Computed values

Within GAM, the ClO₃Tl (112̄0) surface in R3m (8.9-Å-thick slab) is found to have a computed smallest valence-to-conduction band gap at the same k-point of 4.283 eV.

the Ag₂GeHgS₃Te (0 1 0) surface in Cm (8.0-Å-thick slab) was studied in HISS, where its computed smallest valence-to-conduction band gap at the same k-point equals 2.578 eV.

Within TM, the wolframite-type magnesium molybdate (0 0 1) surface (4.9-Å-thick slab) is found to have a computed smallest valence-to-conduction band gap at the same k-point of 3.985 eV. Experiment gives bulk MgMoO4 (C2/m) a band gap of 4.97 eV (single crystal, optical absorption edge).

Within sX-LDA, O₄OsRb₂ in I4̄2m is found to have a computed smallest valence-to-conduction band gap at the same k-point of 2.227 eV.

Within r²SCAN, the Ac₄Cl₅Co (1 0 0) surface in Immm (4.0-Å-thick slab) (remark: doubtful: the gap is so narrow that the bands may be crossed or inverted) is found to have a computed smallest valence-to-conduction band gap at the same k-point of 0.161 eV.

the ordered BeSe₀.₅Te₀.₅ (1 1 0) surface in I4̄2d (5.7-Å-thick slab) was studied in r²SCAN, where its computed smallest valence-to-conduction band gap at the same k-point equals 1.933 eV.

the O₄PtSn (1 0 0) surface in Cmmm (6.5-Å-thick slab) was studied in HSEsol, where its computed smallest valence-to-conduction band gap at the same k-point equals 1.786 eV.

Na₂S₃SeTa₂ in P3m1 was studied in HISS, where its computed smallest valence-to-conduction band gap at the same k-point equals 1.731 eV and its hole eff. mass (directional harmonic avg.) equals 0.540 m_0.